First-principles data

Formula & Symmetry & System & observed & Method & Result \\
\hline
Mg3NbN3F & Pmmm & - & - & DFT (r2SCAN) & V/N 10.3 Å³ per atom \\
Mg2SiO4 & P-3m1 & - & Mg2SiO4 (forsterite, Pnma): band gap 8.7 eV (300 K, normal-incidence specular reflectance) & hybrid DFT (HSE06) & computed band gap Eg 6.67 eV \\
Ni(NO3)2 (nickel nitrate) & P2_1/c & temperature: 300 & - & hybrid DFT (HSE06) & fractional four-phonon scattering rate Γ4/Γ_tot of heat-carrying phonons at 300 K from the HSE06 Boltzmann transport equation (BTE) 37.7 %; HSE06 BTE mean free path Λ50 at 50% thermal conductivity accumulation at 300 K 10.5 nm \\
MgB2 (magnesium diboride) & I4_1/amd & - & MgB2 (P6/mmm): volume 9.68 Å³/atom (diffraction) & DFT (r2SCAN) & V/N 9.3 Å³ per atom \\
Be3N & P-3m1 & - & - & DFT (r2SCAN) & computed band gap Eg 0.00 eV \\
HgGaAlSiAs4 & I-4 & - & - & hybrid DFT (HSE06) & computed direct gap Eg^dir 1.51 eV; computed E_gap with SO coupling 1.41 eV \\
LiAgS & R-3m & - & - & r2SCAN+D4 & V/N 17.3 Å³ per atom \\
Ge2Te3 & C2 & - & - & hybrid DFT (HSE06) & computed direct gap Eg^dir 1.49 eV \\
YMg3Sb5Se6S6 & Cm & (001)-oriented surface & - & DFT (r2SCAN) & γ_surf 0.11 J m-2 \\
MgSc2S3 & Immm & - & - & r2SCAN+rVV10 & spectral width of the transparent region above the lowest plasmon frequency 1.23 eV; bandwidth of hyperbolic dispersion 0.00 eV; chroma 68; L* colour parameter 66; a* (CIE 1976 L*a*b*) 11; b* color value (+ yellow, − blue) 67 \\
CsPbSb & C2/m & - & - & DFT (r2SCAN) & compression modulus 15 GPa \\
TiGeCl6 & R3 & (2-1-13)-oriented surface & - & r2SCAN+rVV10 & γ_surf 0.18 J m-2 \\